First-principles data

compound  symmetry  system  method  remark  result  experiment
BaPbHf2O6  P4/mmm  -  LDA+U  -  calculated VBM–CBM gap 3.48 eV  -
Pt2SSe2Te  Pm  -  PBE+D3(BJ)  -  D(E) averaged from about 0.2 eV below to about 0.2 eV above EF 0.260 states/eV per atom  -
NbTi2Si2Ge  P2/m  +1.5% (001) biaxial strain  rSCAN  -  D(E) averaged from about 0.2 eV below to about 0.2 eV above EF 0.463 states/eV per atom  -
LiMg2Pt  Fm-3m  +0.5% (001) biaxial strain  PBEsol  -  density 6.433 g cm⁻³; nearest-neighbor distance averaged over all atoms 2.759 Å; shortest bond length from Pt to its first coordination sphere 2.759 Å; longest center-to-vertex distance in the Pt coordination polyhedron 2.759 Å; perpendicular strain ε⊥ along the (001) normal -0.670 %  -
rock-salt YAs  Fm-3m  -  LDA  -  cell volume per atom 23.1 Å^3/atom  volume 24.21 Å³/atom (diffraction)
ZnSnN2  Cm  -  LDA  -  calculated VBM–CBM gap 0.00 eV  -
rutile GeO2  -  -  PBE  -  calculated direct gap Eg,dir 1.228 eV  band gap 4.68 eV (rutile, 10 K, optical absorption)
antifluorite Mg2Ge  Fm-3m  -  LDA  -  longitudinal sound velocity vl (polycrystalline) 6.063 km/s; aggregate shear-wave velocity VS 3.793 km/s; elastic-constant Debye temperature TD 451.6 K  Debye temperature 363 K (300 K)
In3PAs2  P3m1  ordered P3m1 structure with 17% unlike-atom pairs  PBEsol  -  calculated VBM–CBM gap 0.00 eV  In3PAs2 (alloy, F-43m): band gap 0.7 eV (0 K, transmission edge and photoluminescence)
TiSiO4  F-43m  2 GPa  MACE-MPA-0+D3(BJ) (machine-learned potential)  -  cell volume per atom 20.3 Å^3/atom  -
Si2N2O  Cmc2_1  uniaxial strain ε = +1.2% along [100]  HSE06@PBE  -  calculated direct gap Eg,dir 6.490 eV  -
Ru  Fm-3m  -  r²SCAN  -  cell volume per atom 13.6 Å^3/atom  Ru (P63/mmc): volume 13.55 Å³/atom (diffraction)
ilmenite TiFeO3  R-3  -  PBE  -  cell volume per atom 10.5 Å^3/atom  volume 10.53 Å³/atom (diffraction)
BiIn2GaO6  R3  -  RPBE  -  calculated direct gap Eg,dir 2.423 eV  -
CuCrTe2  P-4m2  uniaxial strain ε = +1% along [100]  LDA  -  cell volume per atom 25.7 Å^3/atom  -
TiWO5  I4mm  -  PBEsol  -  density 4.255 g cm⁻³; nearest-neighbor distance averaged over all atoms 1.849 Å; cell length a 5.132 Å; c 9.239 Å; mean distance between the titanium site and the 5 closest atoms 1.882 Å  -
AlF3  Pm-3m  uniaxial strain ε = +1.5% along [001]  PBEsol  -  low-frequency dielectric constant 4.9  unstrained AlF3 (R-3c): static permittivity 6
GaGe2SbSe5  P3m1  -  PBEsol  doubtful: it includes the strain energy of another functional's geometry  formation energy from the elements -0.29 eV per atom  -
Nb4AsP3  Cc  Cc order with 38% unlike pairs  PBE  -  formation energy from the elements -0.96 eV per atom  -
Sn4S5Se3  Cm  -  PET-OMat-S (machine-learned potential)  -  formation energy from the elements -0.36 eV per atom  -
Pd5NiGe3  Amm2  -  PBE  -  D(E) averaged from about 0.2 eV below to about 0.2 eV above EF 0.232 states/eV per atom  -
InGaAlP3  P3m1  -  SevenNet-0 (machine-learned potential)  -  formation energy from the elements -0.41 eV per atom  -
Sc2GaN3  P-3m1  +2.4% (0001) biaxial strain  r²SCAN  -  cell length a 3.211 Å; c 7.461 Å; density 5.026 g cm⁻³; nearest-neighbor distance averaged over all atoms 2.221 Å; shortest bond length from Sc to its first coordination sphere 2.241 Å; longest center-to-vertex distance in the Sc coordination polyhedron 2.263 Å  -
RbYOSe  Pmm2  -  PBEsol  -  calculated VBM–CBM gap 0.76 eV  -